Simulation summary

Ta$_{3}$GaC [Cmcm] by PET-OMAD-S (machine-learned potential) (remark: without LO-TO splitting) => highest optical phonon frequency at Γ 700 cm^-1
SrNbOsGa [F$\bar{4}$3m] by r2SCAN meta-GGA (remark: without LO-TO splitting) => highest optical phonon frequency at Γ 215 cm^-1
MgTiPdIn [P4mm] by HSE06 hybrid DFT (remark: without LO-TO splitting) => highest optical phonon frequency at Γ 266 cm^-1
Y$_{2}$Ru$_{2}$Zn [Immm] by HSE06 hybrid DFT (remark: without LO-TO splitting) => highest optical phonon frequency at Γ 209 cm^-1
In$_{3}$SbSe$_{2}$ [I4/mmm], [110] axis strained uniaxially by +1.6% by MACE-MPA-0 (machine-learned potential) (remark: without LO-TO splitting) => highest optical phonon frequency at Γ 129 cm^-1
BeHg3S4 [I-42m] by MACE-MPA-0 (machine-learned potential) (remark: without LO-TO splitting) => highest optical phonon frequency at Γ 450 cm^-1
PdPtSn2S8 [P-1] by HSE06+D3(BJ) (remark: without LO-TO splitting) => highest optical phonon frequency at Γ 361 cm^-1
CsCl-type VRu, -1.5% isotropic strain within the (110) plane by DFT (PBEsol) (remark: without LO-TO splitting) => highest optical phonon frequency at Γ 113 cm^-1
MgZrIrGa [F$\bar{4}$3m] by r2SCAN meta-GGA (remark: without LO-TO splitting) => highest optical phonon frequency at Γ 313 cm^-1
Ga4AlBP6 [P3m1] by PET-MAD-S 1.6 (machine-learned potential) (remark: without LO-TO splitting) => highest optical phonon frequency at Γ 719 cm^-1
Li$_{2}$MgGeTe$_{4}$ [I$\bar{4}$], -1% isotropic strain within the (001) plane by DFT (PBEsol) (remark: without LO-TO splitting) => highest optical phonon frequency at Γ 342 cm^-1
Hf$_{2}$Nb$_{4}$CN$_{5}$ [P3m1] by DFT (PBEsol) (remark: without LO-TO splitting) => highest optical phonon frequency at Γ 653 cm^-1
Sc2MnNbO7 [Cm] by PET-OMat-S (machine-learned potential) (remark: without LO-TO splitting) => highest optical phonon frequency at Γ 892 cm^-1
Na2TlPSe4 [I-42m], at 6 GPa by HSE06 hybrid DFT (remark: without LO-TO splitting) => highest optical phonon frequency at Γ 455 cm^-1
Cs$_{2}$CaCd$_{2}$Te$_{4}$ [C2/m] by DFT (PBEsol) (remark: without LO-TO splitting) => highest optical phonon frequency at Γ 189 cm^-1
cadmium sulfide (CdS) [P4$_{2}$/mnm], -3.6% strain along the [110] axis, no transverse cell relaxation by r²SCAN+D4 (remark: without LO-TO splitting) => highest optical phonon frequency at Γ 331 cm^-1 [experiment: CdS (F-43m): highest zone-centre phonon 246 cm⁻¹ (film, 4.1 nm, 100 K, in situ resonant Raman)]
CdHg6Te7 [R3m] by PET-OMAD-S (machine-learned potential) (remark: without LO-TO splitting) => highest optical phonon frequency at Γ 148 cm^-1
LiNi$_{2}$IO$_{6}$ [R3] by HSE06 hybrid DFT (remark: without LO-TO splitting) => highest optical phonon frequency at Γ 715 cm^-1
SnPtS$_{3}$Se [Cm], [001] axis strained uniaxially by +2% by r²SCAN+D3(BJ) (remark: without LO-TO splitting) => highest optical phonon frequency at Γ 330 cm^-1
Cs$_{3}$PS$_{3}$ [R3m], +1.5% strain along the [1$\bar{1}$00] axis, no transverse cell relaxation by r2SCAN meta-GGA (remark: without LO-TO splitting) => highest optical phonon frequency at Γ 445 cm^-1
Zr$_{3}$SeS$_{5}$ [R3], +1% biaxial strain in (0001), no Poisson relaxation by r²SCAN+D3(BJ) (remark: without LO-TO splitting) => highest optical phonon frequency at Γ 316 cm^-1
La$_{2}$TaNb$_{3}$Rh$_{4}$ [C222] by r2SCAN meta-GGA (remark: without LO-TO splitting) => highest optical phonon frequency at Γ 262 cm^-1
AgGeP [R3m] by r2SCAN meta-GGA (remark: without LO-TO splitting) => highest optical phonon frequency at Γ 429 cm^-1
Ta2BeNb3 [R-3m] by r2SCAN meta-GGA (remark: without LO-TO splitting) => highest optical phonon frequency at Γ 600 cm^-1
A-type yttrium oxide, [1$\bar{1}$00] axis strained uniaxially by +2.25% by DFT (PBEsol) (remark: without LO-TO splitting) => highest optical phonon frequency at Γ 508 cm^-1 [experiment: unstrained Y2O3 (Ia-3): highest zone-centre phonon 592 cm⁻¹ (powder, Raman)]
Ni$_{2}$CuAl$_{3}$ [P$\bar{3}$m1] by HSE06 hybrid DFT (remark: without LO-TO splitting) => highest optical phonon frequency at Γ 336 cm^-1
Y$_{2}$ScRh$_{3}$Ni$_{3}$In$_{3}$ [Imm2] by DFT (PBEsol) (remark: without LO-TO splitting) => highest optical phonon frequency at Γ 235 cm^-1
Nowotny–Juza lithium zinc arsenide by DFT (PBEsol) (remark: without LO-TO splitting) => highest optical phonon frequency at Γ 333 cm^-1
Zn$_{2}$SnTe$_{4}$ [I$\bar{4}$] by r2SCAN meta-GGA (remark: without LO-TO splitting) => highest optical phonon frequency at Γ 196 cm^-1
MgZn$_{2}$SeTe$_{2}$ [P3m1] by DFT (PBEsol) (remark: without LO-TO splitting) => highest optical phonon frequency at Γ 290 cm^-1
CdZn$_{5}$S$_{6}$ [R3m] by r2SCAN meta-GGA (remark: without LO-TO splitting) => highest optical phonon frequency at Γ 347 cm^-1
CsK2ScP2O8 [P-3m1], -2.4% uniaxial strain along [11-20] by r2SCAN meta-GGA (remark: without LO-TO splitting) => highest optical phonon frequency at Γ 1160 cm^-1